First-principles data

With DFT-HSE06, we obtain for hexagonal ZnWN2 (P63/mmc, No. 194) (ε_biax = -2.25% in the (10-10) plane, all other strains zero) a calculated minimum vertical band gap of 2.526 eV.

With rev-vdW-DF2, we obtain for rhombohedral Ca2AuB (R3m, No. 160) a calculated bandgap energy of 0.00 eV.

With DFT (LDA), we obtain for HgZn4Se2Te3 (R3m) a mean atomic volume of 25.9 Å³/atom.

With DFT-HSE06, we obtain for rhombohedral Al7P2As3Sb2 (R3m, No. 160) a calculated minimum vertical band gap of 1.331 eV.

Calculations on cubic Ba2NiSbO6 (Fm-3m, No. 225) with PBEsol+DMFT yield a largest persistent d-electron local moment in the paramagnet of 0.713 Bohr magnetons, a maximum short-time (τ = 0) d-shell moment of 1.413 Bohr magnetons and a quasiparticle mass enhancement of 2.534.

Calculations on T′-lanthanum copper oxide (biaxially strained by -1% in the (001) plane) with DFT-HSE06 yield a calculated bandgap energy of 0.00 eV.

With SG4, we obtain for monoclinic Pb2MgSnSe4 (P2/m, No. 10) (+2.25% uniaxial strain parallel to [010]) a mean atomic volume of 25.9 Å³/atom.

With DFT-r2SCAN, we obtain for trigonal Sn3Ge8C (P3m1, No. 156) a density ρ of 5.476 g/cm^3, a mean nearest-neighbour (NN) spacing of 2.407 Å, a unit-cell edge length a of 4.050 Å, a unit-cell edge length c of 20.26 Å and an average C-site bond length (4 nearest neighbors) of 2.297 Å.

With DFT-PBEsol, we obtain for monoclinic Be2ZnSe3 (Cc, No. 9) a lowest zone-center optical phonon frequency (negative if imaginary) of 73.70 cm-1, a ⟨ε_∞⟩ of 6.528 and a directionally averaged long-wavelength refractive index of 2.555.

Measurements on ZnSe (F-43m) find a volume of 22.76 Å³/atom (diffraction). Calculations on ZnSe (P63mc) with DFT-r2SCAN yield a mean atomic volume of 22.7 Å³/atom.

Calculations on monoclinic YSc2In2N5 (Cm, No. 8) with DFT-PBEsol yield a transverse acoustic velocity v_T in polycrystalline form of 4.201 km/s and a θ_D from elastic constants of 600.2 K.

Calculations on tetragonal BeCd4Se5 (I-4, No. 82) with DFT-PBEsol yield a θ_D from elastic constants of 215.1 K.